HSE06 hybrid DFT run on MgN2Sn(110) surface [I-42d, no. 122], 5.1 Å thick layer finished: computed band gap = 1.55 eV [measured: bulk MgN2Sn (alloy, Fm-3m): band gap 2.3 eV]
DFT (PBEsol) run on AsSn [I4mm, no. 107] finished: density of states within about 0.4 eV of the Fermi energy = 0.332 states/eV per atom